First-principles data

- HgCd$_2$Te$_3$ in #156: PET-OMat-S (machine-learned potential) (remark: without LO-TO splitting) highest zone-center phonon 140 cm⁻¹
- WMo$_3$S$_8$ in #25, on the lattice of WMo3Se8: HSE06@PBE theoretical band gap 1.0 eV
- Cr$_2$OSe in #166, on the lattice of Mn2OSe: GGA-PBE magnetic moment 1.8 μB per atom
- CrSb$_2$ in #34: GGA-PBE density of states within about 0.4 eV of the Fermi level 0.328 states/eV per atom, largest spin moment on one atom 2.320 μB; vs expt.: CrSb2 (marcasite, Pnnm): ordered moment 1.94 μB (for Cr, neutron diffraction)
- Pb$_2$TiSiO$_6$ in #225: LDA theoretical smallest direct gap 1.779 eV
- orthorhombic tridymite (SiO$_2$) in #20: GGA-PBE longest distance from O to its first shell of neighbours 1.626 Å
- FeSi-type CrSi: MACE-MPA-0 (machine-learned potential) formation energy -0.3 eV per atom; vs expt.: formation enthalpy -15 kcal/mol (298 K)
- In$_4$N$_2$PSb in #8: r2SCAN+SOC (remark: doubtful: it includes the strain energy of another functional's geometry) formation energy 0.1 eV per atom